Task: estimate the SevenNet-l3i5 (machine-learned potential) result for C₂InSeTi₄ in P6̄m2.
Answer: volume per atom 14 Å3/atom

Task: estimate the DFT-PBEsol result for C₄Sn₂TiZr in P3m1.
Answer: volume per atom 15 Å3/atom

Task: estimate the DFT-r2SCAN result for Be₂Cd₂S₃Te in R3m.
Answer: volume per atom 22 Å3/atom

Q: What does DFT-PBEsol give for F₆MgNaRb₂ in Fm3̄m?
A: The volume per atom is 15 Å3/atom.

Q: What does HSE12s give for BC₂Ta₆Zr₃ in C2/m?
A: The volume per atom is 16 Å3/atom.

Q: What does r2SCAN+D3(BJ) give for Y3Si2 in R-3m?
A: The volume per atom is 29 Å3/atom.

Q: What does DFT-r2SCAN give for ZnSeF in C2?
A: The volume per atom is 21 Å3/atom.

Q: What does DFT-r2SCAN give for HfW in P4/nmm?
A: The volume per atom is 19 Å3/atom.

Q: What does PET-MAD-S 1.6 (machine-learned potential) give for Nb₃TaV in Cm?
A: The volume per atom is 17 Å3/atom.

Task: estimate the SCAN+rVV10 result for MgPb2SnS4 in P2/m.
Answer: volume per atom 24 Å3/atom

Task: estimate the DFT (LDA) result for chalcopyrite AgFeSe₂.
Answer: volume per atom 22 Å3/atom

Task: estimate the vdW-DF2 result for 2H-SiC in P63mc (-1.5% uniaxial strain along [0001]).
Answer: volume per atom 11 Å3/atom
Measurements on unstrained SiC (P63mc) find a volume of 10.34 Å³/atom (diffraction).